Within r2SCAN, Bi7Te4S3 in R3m is found to have a cell volume per atom of 32.6 Å³/atom.
Within PBE, KNbN2 in Fd-3m is found to have a cell volume per atom of 21.9 Å³/atom.
Bi2Sn2Te5 in P-3m1 was studied in HSE06, where its cell volume per atom equals 34.9 Å³/atom.
LaI2 in P-3m1 (no spin) was studied in r2SCAN+rVV10, where its cell volume per atom equals 39.8 Å³/atom. When LaI2 (I4/mmm) is measured, the volume is 35.81 Å³/atom (diffraction).
Within r2SCAN, Na2Pt3Si5 in Ibam is found to have a cell volume per atom of 16.8 Å³/atom.
Within r2SCAN+U, Li3Ni2RuO6 in C2 is found to have a cell volume per atom of 8.9 Å³/atom.
Within r2SCAN, Ga4B6O15 in R3 is found to have a cell volume per atom of 10.7 Å³/atom.
ordered GeSe0.5S0.5 in Pmc2_1 was studied in r2SCAN+rVV10, where its cell volume per atom equals 22.2 Å³/atom.
IrCuSi in Pnma was studied in r2SCAN, where its cell volume per atom equals 13.7 Å³/atom.
Na4Ti11O24 in Amm2 was studied in r2SCAN+rVV10, where its cell volume per atom equals 12.6 Å³/atom.
TiTcAl6 in P4/mmm was studied in r2SCAN, where its cell volume per atom equals 15.0 Å³/atom.
Nb2Ni3Al in P6_3/mmc was studied in r2SCAN, where its cell volume per atom equals 13.3 Å³/atom.
V2Mo3Zn8Al7 in I4/mmm was studied in r2SCAN, where its cell volume per atom equals 14.2 Å³/atom.
Within r2SCAN+rVV10, CdI2-type zirconium ditelluride is found to have a cell volume per atom of 30.9 Å³/atom.
YCuSi in P-62m was studied in PBE, where its cell volume per atom equals 18.1 Å³/atom. Experiment gives YCuSi (P63/mmc) a volume of 18.49 Å³/atom (diffraction).
beta-gallium oxyhydroxide was studied in r2SCAN+rVV10, where its cell volume per atom equals 7.8 Å³/atom. Experimentally, GaO(OH) (Pnma) has a volume of 8.22 Å³/atom (293 K, diffraction).
Ba2SrUO6 in P2_1/c was studied in r2SCAN, where its cell volume per atom equals 17.4 Å³/atom.
Within r2SCAN+U, K2NaMnCl6 in P2_1/c is found to have a cell volume per atom of 25.7 Å³/atom.
Ni3PtB in Pm-3m was studied in r2SCAN, where its cell volume per atom equals 11.0 Å³/atom.
Within r2SCAN, KMg(CO3)(HCO3)·H2O in P1 is found to have a cell volume per atom of 9.9 Å³/atom.
ScTa4WPt2 in P-4m2 was studied in PBE, where its cell volume per atom equals 17.4 Å³/atom.
Within r2SCAN, aluminum trifluoride in Im-3 is found to have a cell volume per atom of 11.0 Å³/atom. In experiments on AlF3 (R-3c), the volume is 10.90 Å³/atom (diffraction).
Within r2SCAN+rVV10, Cs2Li2Al3Cl13 in P1 is found to have a cell volume per atom of 26.3 Å³/atom.
RbAuSe2 in P4/mbm was studied in r2SCAN+rVV10, where its cell volume per atom equals 28.9 Å³/atom.